Simulation summary

DFT-r2SCAN predicts that Ag2O3 (Fdd2) (+3% uniaxial strain along [001]) (remark: without LO-TO splitting) has an ω_max(Γ) of 578 cm-1.
DFT-r2SCAN gives Ca2Mg3Cu (R-3m) an enthalpy of formation of -0.06 eV per atom.
DFT-PBEsol gives Nb2V3Fe (R-3m) (+1.5% biaxial strain in the (0001) plane) an electronic density of states near the Fermi level (within about 0.2 eV) of 0.913 states/eV per atom, an elastic strain energy of 4.919 meV per atom and an avg. in-plane stress (+ = tension) of 3.743 GPa.
DFT (LDA) predicts that tetragonal WTi4C5 (I4/m, tetragonal) (remark: doubtful: it includes the strain energy of another functional's geometry) has an enthalpy of formation of -0.80 eV per atom.
HSE06+D3(BJ) gives trigonal Zr2PtS4Se2 (P3m1, trigonal) a theoretical minimum direct band gap of 1.733 eV.
DFT-PBEsol gives SrAs2O6 (P-31m) (remark: without LO-TO splitting) an ω_max(Γ) of 727 cm-1.
N12 predicts that rhombohedral Be2Mg2Se3Te (R3m, rhombohedral) has an average electron effective mass of 0.21 mₑ.
DFT-PBEsol predicts that trigonal Ta2Hf3VC3 (P3m1, trigonal) has an enthalpy of formation of -0.57 eV per atom.
SG4 predicts that rhombohedral Hg4Se3Te (R3m, rhombohedral) (biaxially strained by +2.4% in the (11-20) plane) has an elastic strain energy of 7.400 meV per atom and an avg. in-plane stress (+ = tension) of 1.675 GPa.
r2SCAN+SOC gives cubic MnAl (Pm-3m, cubic) (biaxially strained by -1.6% in the (110) plane) an electronic density of states near the Fermi level (within about 0.2 eV) of 0.531 states/eV per atom, a largest on-site spin moment of 3.269 Bohr magnetons and a highest atom-resolved orbital moment m_L in absolute value of 0.012 Bohr magnetons. Measurements on unstrained MnAl (τ, P4/mmm) find an ordered moment of 1.94 μB (for Mn).
DFT (LDA) gives tetragonal AgBiOSe (P4/nmm, tetragonal) (biaxially strained by -3% in the (110) plane) a lowest ω_opt(Γ) (< 0 if imaginary) of 40.92 cm-1.
LDA+U predicts that NiRe2O8 (P-3m1) has a magnetic moment per atom of 0.18 μB per atom.
DFT-HSE06 gives rhombohedral Cs3Au3P2 (R-3m, rhombohedral) (under uniaxial strain of +1.5% in the [11-20] direction) a lowest ω_opt(Γ) (< 0 if imaginary) of 26.33 cm-1.
DFT-HSE06 gives Lu2S2Se (Immm) a theoretical minimum direct band gap of 3.256 eV.
DFT-r2SCAN predicts that AgSnF6 (P-1) (+3% biaxial strain in the (001) plane) has a c-axis length of 5.627 Å, a calculated density of 4.653 g/cm³, an average nearest-neighbour interatomic distance of 1.991 Å, a minimum first-shell coordination distance d_min of Sn of 1.934 Å, a distance from tin to the furthest atom in its first coordination sphere of 2.002 Å and an ε_⊥ (normal to the (001) plane) of -2.180 %. In the lab, AgSnF6 (P-1) shows a = 5.204, b = 5.253, c = 5.632 Å (powder, on the paper's own axes).
PET-OMAD-S+D3(BJ) (machine-learned potential) gives monoclinic Sr4Se2BrCl3 (Cm, monoclinic) (remark: doubtful: it relaxed to a cell whose proportions differ from the given one's by over 8%) an enthalpy of formation of -2.39 eV per atom.
r2SCAN0 gives tetragonal K4GaBr5 (I4, tetragonal) a theoretical minimum direct band gap of 5.282 eV.
EAM (force field) gives NiAg4Cu2 (I4/mmm) a bulk modulus B of 110 GPa.
DFT-PBEsol predicts that trigonal GeSi5C5Sn (P3m1, trigonal) (+1.6% biaxial strain in (0001), no Poisson relaxation) (remark: without LO-TO splitting) has an ω_max(Γ) of 843 cm-1.
PET-OMat-S (machine-learned potential) gives MgAgAl4 (C2/m) (+1.6% biaxial strain in the (001) plane) a cell volume per atom of 17.8 Å3/atom.
DFT-r2SCAN predicts that hexagonal RbZnP (P-6m2, hexagonal) has an average κ_L at 300 K of 4.899 W/m·K, an in-plane (⊥ c) lattice thermal conductivity at 300 K of 6.335 W/m·K, a c-axis phonon thermal conductivity κ_ph at T = 300 K of 2.026 W/m·K and an average κ_L at 300 K (isotopically pure) of 5.126 W/m·K.
DFT-r2SCAN gives rhombohedral HgCd4S2Te3 (R3m, rhombohedral) a cell volume per atom of 31.1 Å3/atom.
OFR2 predicts that tetragonal Cu4HgO5 (I4/m, tetragonal) has an electronic density of states near the Fermi level (within about 0.2 eV) of 0.652 states/eV per atom.
DFT-PBEsol predicts that cubic TiTaW2 (F-43m, cubic) has an enthalpy of formation of -0.04 eV per atom.